Computed values

formula	space group	case	method	remark	theoretical energy band gap [eV]	measured
CrB-type YGe	Cmcm	-	BEEF-vdW	-	0.00	band gap = 0 eV (metallic, no gap)
rhombohedral chromium gallium titanium selenide Cr3GaTiSe8	R3m, No. 160	two-up, one-down spin sequence	GGA-PBEsol	-	0.17	-
Mg2GaSbN4	Pmn21	-	M08-SO	-	4.99	-
rhombohedral iron antimonide Fe2Sb3	R-3c, No. 167	-	HSE12	-	0.00	-
IrCu11	P-62m	+3% biaxial strain in the (11-20) plane	GGA-PBEsol	-	0.00	-
cubic calcium zinc oxide Ca3ZnO	Pm-3m, No. 221	-	HSE	-	0.00	-
CO2	P42/mnm	at 1 GPa	r2SCAN+D3(BJ)	-	7.30	-
Li4Nb4SO7	Cm	+2.25% biaxial strain in the (001) plane	HSE	-	2.03	-
CrNi3Te4	R3m	spins 120° spiral	r²SCAN	-	0.00	-
tetragonal copper oxide Cu4O3	I41/amd, No. 141	-	HSE	doubtful	1.81	Cu4O3 (I41/amd): band gap = 1.34 eV (film, UV-visible transmission)
BaYLiSe3	Cmcm	-	evGW0@r2SCAN	-	2.86	-
Cd7BeS6Se2	P3m1	-	r²SCAN	-	1.15	-
tetragonal hafnium tungsten oxide HfWO4	I-4m2, No. 119	-	GGA-PBEsol	-	0.00	-
Be2Mg3Se2Te3	R3m	+2% biaxial strain in the (0001) plane, other dimensions held	r2SCAN+rVV10	-	1.91	-
rhombohedral CdSnSTe	R3m, No. 160	-	HSE	-	0.39	-
LiTaO3	Cmcm	-	GW (G0W0@PBE)	-	5.74	LiTaO3 (R3c): band gap = 4.7 eV
orthorhombic GeBi2S2Te2	Imm2, No. 44	external pressure of 6 GPa	GGA-PBEsol	-	0.00	-
monoclinic AsSe2	C2/m, No. 12	-	RS-DDH	-	0.95	-
CuFeSb	P4/nmm	-	HSE	-	0.00	-
trigonal Sn3Ge12Pb	P3m1, No. 156	-1% uniaxial deformation along [11-20]	optPBE-vdW	-	0.00	-
orthorhombic tantalum tungsten carbide TaWC2	Imm2, No. 44	-	r²SCAN	-	0.00	-
CuAlSSe	I212121	+3% biaxial strain in the (010) plane, other dimensions held	HSE	-	2.45	-
Lu2NiIrAl4	Amm2	+3% biaxial strain in the (010) plane, other dimensions held	r²SCAN	-	0.00	-
triclinic GaAlSTeSe	P1, No. 1	under biaxial strain of -1.5% in the (100) plane	HSE	-	2.86	-
monoclinic C10H4Cl4N2O2	C2/c, No. 15	external pressure of 3 GPa	rVV10	-	2.31	-
tetragonal Hf3Au5 intermetallic	P4/mmm, No. 123	using the Ti3Au5 cell parameters	BEEF-vdW	-	0.00	-
monoclinic zirconium tantalum tin selenide ZrTaSn2Se8	P2/m, No. 10	-	rev-vdW-DF2	-	0.00	-
monoclinic lanthanum zirconium oxide La2Zr2O7	C2/m, No. 12	-	GW (G0W0@PBEsol)	-	5.56	-
ilmenite CdSnO3	R-3	+2.4% uniaxial strain along [1-100]	M08-SO	-	5.49	unstrained CdSnO3 (ilmenite, R-3): band gap = 3.07 eV
cubic Ti3Sn intermetallic	Pm-3m, No. 221	-	LDA	-	0.00	-
monoclinic gold silver sulfide AuAgS4	P2/c, No. 13	-	HSE	-	1.24	-
tetragonal calcium carbide CaC2	I4/mmm, No. 139	-	B3LYP	-	3.08	-